Calculated properties

Formula; Symmetry; Functional; Remark; Result; expt.
calcium metaniobate (CaNb2O6); Pbcn, No. 60; r2SCAN+rVV10; -; static ε_r 18; static permittivity = 22.8 (298 K, component 11, at 5-500 kHz)
Ag8GeS6; Pna21, No. 33; revPBE; it relaxed far from the starting structure; atomic volume 22 Å³ per atom; volume = 19.99 Å³/atom (diffraction)
NbSbO4; Pna21, No. 33; r2SCAN+D4; -; atomic volume 13 Å³ per atom; volume = 13.47 Å³/atom (diffraction)
cotunnite-type SnCl2; Pnma; LAK; -; "cell parameter a 8.102 Å; cell length b 4.435 Å; unit cell dimension c 9.473 Å"; a = 7.793, b = 4.43, c = 9.207 Å (diffraction, on the paper's own axes)
rock-salt zirconium mononitride; -; r2SCAN+D4; -; cell parameter a 4.576 Å; a = 4.575 Å
La3Si2 (lanthanum silicide); P4/mbm, No. 127; revPBE; -; atomic volume 29 Å³ per atom; -
Zr-Ga compound Zr2Ga; I4/mcm, No. 140; HSEsol; -; atomic volume 20 Å³ per atom; volume = 20.39 Å³/atom (diffraction)
orthorhombic antimony(III) sulfide; -; r2SCAN+D3; -; "stiffness matrix element C33 44.9 GPa; stiffness matrix element C44 32.2 GPa; stiffness matrix element C66 8.8 GPa"; -